Simulation summary

DFT-PBEsol run on RbKAuAs [P21/m], -1.5% biaxial strain in the (010) plane finished: volume = 29.8 Å³/atom
DFT (LDA) run on Cd3ZnSTe3 [No. 160] finished: volume = 29.6 Å³/atom
DFT (r2SCAN) run on Ag2MnGeS4 [No. 82] finished: volume = 22.1 Å³/atom
DFT (LDA) run on AlSn3C3N [No. 6] finished: volume = 14.1 Å³/atom
hybrid DFT (HSE06) run on Y2Sc3In2N7 [R3m], -4.5% biaxial strain in the (0001) plane finished: volume = 11.7 Å³/atom
DFT-PBEsol run on Ga3Al2N3Sb2 [R3m] finished: volume = 16.5 Å³/atom
SevenNet-l3i5 (machine-learned potential) run on Cs2ZnSi [No. 63] finished: volume = 37.8 Å³/atom
PET-OMat-S+D3(BJ) (machine-learned potential) run on In5P4As [Imm2] finished: volume = 26.1 Å³/atom
r²SCAN+SOC run on MgHgTe2 [No. 122], under 3 GPa pressure finished: volume = 32.2 Å³/atom
PET-MAD-S 1.6 (machine-learned potential) run on Ra2ZnWO6 [No. 225] finished: volume = 14.3 Å³/atom
DFT (r2SCAN) run on Sr5Te3SSe [Cm] finished: volume = 34.2 Å³/atom
GFN1-xTB (tight binding) run on Mo4S2Se5Te [No. 156] (remark: doubtful: it relaxed to a cell whose proportions differ from the given one's by over 8%) finished: volume = 19.2 Å³/atom
DFT (r2SCAN) run on BiAlO2S [P4mm] finished: volume = 15.3 Å³/atom
PET-OMat-S (machine-learned potential) run on SnGe3Se2Te2 [No. 8] finished: volume = 27.4 Å³/atom
DFT (r2SCAN) run on HgIn2Se4 [P-42m] finished: volume = 29.4 Å³/atom; vs experimental value: HgIn2Se4 (I-4): volume 28.00 Å³/atom (diffraction)
DFT (r2SCAN) run on CaMn2Bi2 [P-3m1] (remark: not the ground state) finished: volume = 29.0 Å³/atom
r²SCAN+SOC run on ZnIr2Sn2 [No. 164] finished: volume = 18.1 Å³/atom
PET-OMAD-S+D3(BJ) (machine-learned potential) run on MgAl4As4Se [R3m] finished: volume = 22.8 Å³/atom
WC run on MnFeAl2 [No. 225] finished: volume = 12.1 Å³/atom
N12 run on CdHgSeTe [No. 6], -1.6% strain applied along the [001] axis finished: volume = 31.8 Å³/atom
r²SCAN+D3(BJ)-ATM run on Sn3GeS2Se6 [No. 156], +1.2% strain applied along the [1-100] axis finished: volume = 25.0 Å³/atom
PET-MAD-S 1.6+D3(BJ) (machine-learned potential) run on Cd2Hg3STe4 [No. 8], -1.6% strain applied along the [010] axis finished: volume = 32.5 Å³/atom
PET-OMAD-S (machine-learned potential) run on Ca2AsI [No. 166] finished: volume = 29.8 Å³/atom; vs experimental value: volume 31.10 Å³/atom (diffraction)
r²SCAN+D4 run on BeHgZnS3 [Imm2], -0.75% biaxial strain in the (100) plane finished: volume = 19.2 Å³/atom
DFT (r2SCAN) run on chalcopyrite AgGaS2 [I-42d] finished: volume = 21.5 Å³/atom; vs experimental value: volume 21.15 Å³/atom (diffraction)
r²SCAN+rVV10 run on LuSc3N4 [No. 215] finished: volume = 15.0 Å³/atom
vdW-DF3-opt2 run on diniobium pentoxide [No. 12] finished: volume = 16.8 Å³/atom; vs experimental value: volume 14.64 Å³/atom (diffraction)
PET-OMat-S (machine-learned potential) run on SrMnCoP2 [No. 119] finished: volume = 16.8 Å³/atom
GAM run on NiPtAl2 [No. 123], +1.6% strain applied along the [001] axis finished: volume = 13.5 Å³/atom
optB88-vdW run on Ti4AuInN2 [P-6m2] finished: volume = 14.0 Å³/atom
AM05 run on Y4SnN2S [No. 187] finished: volume = 18.8 Å³/atom
DFT-PBEsol run on Sc2RuCo [No. 123] finished: volume = 15.2 Å³/atom